Calculated properties

formula & symmetry & system & lab value & theory & remark & result \\
\hline
Ca2SnTiO6 & P4/mmm, #123 & - & - & AM05 & - & volume 12.3 Å³ per atom \\
Mg2SnGeN4 & Pc & +2% uniaxial strain along [001] & - & DFT-PBEsol & - & mean electron effective mass 0.20 electron masses \\
K6PAs & P-6m2 & - & - & PET-OMat-S (machine-learned potential) & - & bulk modulus 13 GPa \\
AuSn2Sb2 & P-3m1 & at 2 GPa & - & DFT-PBEsol & - & density of states within about 0.2 eV of the Fermi level 0.478 states/eV per atom \\
PbSnTe2 & R-3m, #166 & - & - & DFT (LDA) & - & bulk modulus 50 GPa \\
CaMgMnO4 & Fmm2, #42 & - & - & PBE0 & - & net magnetic moment 0.00 μB per atom \\
AlGa3O6 & Cm & +2% biaxial strain in the (010) plane & - & DFT-PBEsol & - & longest distance from O to its first shell of neighbours 2.076 Å; strain normal to the (010) plane -1.026 % \\
Ga3Al2N2As3 & R3m & - & - & DFT (LDA) & - & density of states within about 0.2 eV of the Fermi level 0.068 states/eV per atom \\
W3Se5S & - & two-dimensional (2D) nanosheet, biaxial in-plane strain ε = +2% & - & revPBE & doubtful & ionization potential 5.08 eV \\
Ba3B2As4 & P2_12_12_1, #19 & under 4 GPa pressure & - & PET-OMat-S (machine-learned potential) & - & volume 28.7 Å³ per atom \\
lithium orthotantalate & Pmn2_1, #31 & - & Li3TaO4 (C2/c): volume = 9.43 Å³/atom (293 K, diffraction) & DFT (r2SCAN) & - & volume 11.2 Å³ per atom \\
CdMn5Te6 & C2/m & - & - & WC & - & calculated band gap 0.00 eV \\
GaAl5N5P & P3m1, #156 & - & - & PET-OMAD-S (machine-learned potential) & - & formation energy -1.13 eV per atom \\
MoWO5 & Amm2, #38 & - & - & DFT-PBEsol & - & density 6.512 g/cm³; mean distance to the nearest neighbour 1.898 Å; lattice constant a 3.784 Å; lattice constant b 3.740 Å; lattice constant c 12.97 Å; mean distance from the Mo site to its 6 nearest neighbours 1.967 Å \\
Ag6BSi2 & P-62m & - & - & SevenNet-0 (machine-learned potential) & - & formation energy 0.40 eV per atom \\
HfZrTi2O8 & Pm, #6 & - & - & DFT-PBEsol & - & lattice constant a 6.226 Å; lattice constant b 3.889 Å; lattice constant c 9.258 Å; density 3.656 g/cm³; mean distance to the nearest neighbour 1.884 Å; β of the conventional cell 90.03 ° \\
SnGe2SeTe2 & Imm2 & +2.4% biaxial strain in the (001) plane & - & DFT-PBE & - & energy relative to the unstrained cell 8.583 meV/atom; mean in-plane stress, positive in tension 2.007 GPa \\
SnGe & R-3m & +1% biaxial strain in the (0001) plane & - & DFT-PBE & - & density of states within about 0.2 eV of the Fermi level 0.178 states/eV per atom; mean Fermi velocity 5.003 10⁵ m/s \\
NiAs-type chromium antimonide & - & magnetic moments reversed on every other (0001) plane & CrSb (B8_1 (NiAs type), P63/mmc): ordered moment = 2.7 μB (for Cr, given as 2S, below Neel point, neutron diffraction) & SCAN & - & density of states within about 0.4 eV of the Fermi level 0.315 states/eV per atom; largest spin moment on one atom 3.147 μB \\
zirconium germanate & P-4m2, #115 & - & - & SCAN & - & mean electron effective mass 0.28 electron masses \\
copper & Fm-3m, #225 & - & shear modulus = 46 GPa (298 K, annealed), Young's modulus = 130 GPa (fcc), C11 = 168.4 GPa (single crystal, 300 K), C12 = 121 GPa (fcc, single crystal) & DFT-PBEsol & - & density of states within about 0.2 eV of the Fermi level 0.298 states/eV per atom; mean Fermi velocity 10.93 10⁵ m/s; shear modulus (Hill average) 58.20 GPa; Young's modulus (Hill average) 156.2 GPa; elastic constant C11 203.8 GPa; elastic constant C12 144.4 GPa \\
CuPt-ordered In0.5Al0.5P & R3m, #160 & +1.5% strain applied along the [11-20] axis & - & PET-OMat-S+D3(BJ) (machine-learned potential) & - & energy relative to the unstrained cell 1.475 meV/atom; uniaxial stress, positive in tension 1.390 GPa \\
TlInAsCl & Fmmm, #69 & - & - & DFT (LDA) & - & lowest optical phonon at the zone centre (negative if imaginary) 29.87 cm⁻¹ \\
Ge4Si3C & Cm, #8 & -2.4% (001) biaxial strain & - & PET-MAD-S 1.6 (machine-learned potential) & - & volume 18.1 Å³ per atom \\
Zr2FeCu3 & R-3m, #166 & - & - & optB86b-vdW & doubtful & density of states within about 0.2 eV of the Fermi level 0.932 states/eV per atom \\
LaMnAu2 & P4/mmm, #123 & - & - & PET-OMat-S (machine-learned potential) & - & elastic constant C44 27.64 GPa; Poisson's ratio (Hill average) 0.372 \\
vanadium diselenide & - & two-dimensional (2D) nanosheet & - & DFT (LDA) & doubtful & work function 5.27 eV \\
CsGaRe2O6 & P4/mmm, #123 & -3% (001) biaxial strain & - & PET-OMat-S (machine-learned potential) & - & energy relative to the unstrained cell 32.09 meV/atom; mean in-plane stress, positive in tension -13.27 GPa \\
Y6ScInN8 & C2/m, #12 & - & - & SevenNet-0 (machine-learned potential) & - & volume 14.2 Å³ per atom \\
InScZnO4 & R3m, #160 & -2% strain applied along the [11-20] axis & - & DFT (LDA) & - & mean transverse strain 0.752 % \\
rock-salt strontium oxide & Fm-3m, #225 & - & volume = 17.18 Å³/atom (diffraction) & PET-MAD-S 1.6 (machine-learned potential) & - & volume 17.2 Å³ per atom \\
Al3AsSb2 & P3m1 & - & - & r2SCAN+D3(BJ)-ATM & - & mean electron effective mass 0.21 electron masses \\